First-principles data

crystal, symmetry, measured, method, remark, calculated VBM–CBM gap [eV]
Al2TeS2, I4_1md, -, HSEsol, -, 3.45
CuAgBr2, I-42d, -, DD-r2SCANH with spin-orbit coupling, -, 2.51
PbFCl-type SmOCl, -, "optical gap = 4.74 eV (tetragonal layered, DyOCl-type, powder, diffuse reflectance spectroscopy)", hybrid DFT (HSE06), 4f levels left out, 6.16
Cs2RbLuF6, R-3, -, hybrid DFT (HSE06), -, 8.17